Simulation summary

Within r²SCAN+rVV10, Pd$_5$Au (Cmmm, #65) is found to have an average volume per atom of 15.2 Å³ per atom. Within DFT-PBEsol, Ga4Ti2Tb (I4/mmm) is found to have an average volume per atom of 17.2 Å³ per atom. Within DFT-r2SCAN, WMo$_8$ (I4/mmm, #139) is found to have an average volume per atom of 15.7 Å³ per atom. Within rev-vdW-DF2, AgIn$_5$Se$_8$ (P$\bar{4}$2m, #111) is found to have an average volume per atom of 28.6 Å³ per atom. In the lab, it shows a volume of 27.86 Å³/atom (diffraction).